Calculated properties

Sn₂WO₄ (Pbcn, No. 60) was studied in r2SCAN+rVV10, where its ρ_calc equals 7.61 g/cc, its decomposition energy ΔE_d (compound minus competing phases) equals 139 meV atom⁻¹, its cohesion energy equals 5.46 eV per atom and its D(E_F) equals 0.05 per eV per atom.
Within r2SCAN meta-GGA, MnScN₂ (Pmmn, No. 59) is found to have a ρ_calc of 5.12 g/cc, a decomposition energy ΔE_d (compound minus competing phases) of 54 meV atom⁻¹ and a cohesion energy of 5.54 eV per atom.
Zr₄MnBi₂ (I4/mcm, No. 140) (u: 5.3, double counting: fixed, bands: pbesol, kelvin: 600) was studied in PBEsol+DMFT at 600 K with U = 5.3 eV and a fixed double counting, paramagnetic, where its gap in the paramagnetic DMFT spectral function equals 0.0 eV, its m*/m_DFT from DMFT equals 1.27, its γ per formula unit (DMFT) equals 26.5 mJ/(mol K²), its largest dynamically screened local magnetic moment along a single axis in the paramagnetic phase (DMFT) equals 0.73 Bohr magnetons and its largest single-axis instantaneous local moment from dynamical mean-field theory equals 2.20 Bohr magnetons.
Within r2SCAN meta-GGA, ordered Cs₀.₅Li₀.₅Si (Fd3̄m, No. 227) is found to have a ρ_calc of 2.68 g/cc, a decomposition energy ΔE_d (compound minus competing phases) of 25 meV atom⁻¹ and a cohesion energy of 3.07 eV per atom.
NbMn₃Os₂ (R32, No. 155) (nonmagnetic calculation) was studied in r2SCAN meta-GGA, where its volume per atom equals 13.1 Å³ per atom.
AlNbMoO₇ (P2₁/c, No. 14) was studied in r2SCAN+rVV10, where its ρ_calc equals 5.05 g/cc, its decomposition energy ΔE_d (compound minus competing phases) equals 43 meV atom⁻¹ and its cohesion energy equals 6.32 eV per atom.
GaCrMoTe₄ (P1̄, No. 2) was studied in r2SCAN+rVV10, where its ρ_calc equals 6.63 g/cc, its decomposition energy ΔE_d (compound minus competing phases) equals 81 meV atom⁻¹, its cohesion energy equals 3.56 eV per atom and its D(E_F) equals 0.17 per eV per atom.
Within G0W0 from r2SCAN, CsBaSi2NH6F22 (P1) is found to have a minimum direct band gap E_g (G0W0 on r2SCAN) of 10.77 eV and a smallest vertical gap minus band gap by single-shot GW on r2SCAN orbitals of 0.02 eV.
Within rev-vdW-DF2, PdGeS3 (Pbam) is found to have a ρ_calc of 4.15 g/cc and a decomposition energy ΔE_d (compound minus competing phases) of 7 meV atom⁻¹. Measurements on PdGeS3 (monoclinic) find a density of 4.298 g/cm³ (X-ray density).
CoNiIr3In2 (P1) was studied in r2SCAN meta-GGA (remark: the magnetic order is undecided), where its net magnetization equals 0.43 μB per atom.
Within r2SCAN meta-GGA, the (100) face of Zn₂Co₃AlS₈ (P4̄3m, No. 215) (nonmagnetic calculation) (remark: may be polar) is found to have a γ_surf of 0.95 J m⁻².
Sc₂Sn₂O₅ (Pcca, No. 54) was studied in r2SCAN+rVV10, where its enthalpy of formation equals -2.74 eV per atom.
The (210) face of sodium antimony hexafluoride (Fm3̄m, No. 225) was studied in r2SCAN meta-GGA (remark: perhaps lowered by a distortion), where its γ_surf equals 0.18 J m⁻².
Within r2SCAN meta-GGA, the (201) face of Pt₂Al₃Si (Pmma, No. 51) is found to have a workfunction of 4.50 eV.
Within r2SCAN+rVV10, ZnAl₂GeSe₆ (P2₁2₁2, No. 18) is found to have a volume per atom of 24.5 Å³ per atom.
La₂FeTe₄ (I4/mmm, No. 139) was studied in r2SCAN+rVV10, where its largest atomic magnetic moment equals 3.07 Bohr magnetons and its absolute spin polarisation at the Fermi level equals 11 %.
The (001) surface of HfSe2S (P21/m) was studied in r2SCAN+rVV10, where its γ_surf equals 0.18 J m⁻².
Within r2SCAN meta-GGA, NaBa₃Co₄N₄ (Pma2, No. 28) is found to have a volume per atom of 19.6 Å³ per atom.
Within r2SCAN meta-GGA, FeHf2ZrN5 (C2/m) is found to have a volume per atom of 12.7 Å³ per atom.
Within r2SCAN meta-GGA, Ta3N2 (P63/mmc) is found to have an enthalpy of formation of -1.01 eV per atom.
Within r2SCAN meta-GGA, the (012) face of Sc₂SbSe (Pmmn, No. 59) is found to have a workfunction of 3.07 eV.
silver indium ditelluride (P4̄m2, No. 115) was studied in r2SCAN meta-GGA, where its enthalpy of formation equals -0.36 eV per atom. As measured, AgInTe2 (I-42d) has a formation enthalpy of -115 kJ/mol (at 298 K, by electromotive force measurements).
Within r2SCAN+U, Mn₄Al₂B₄PoO₁₂ (I4̄2m, No. 121) is found to have a net magnetization of 0.00 μB per atom.
Fr₂KSb (F4̄3m, No. 216) was studied in r2SCAN+rVV10, where its decomposition energy ΔE_d (compound minus competing phases) equals 22 meV atom⁻¹.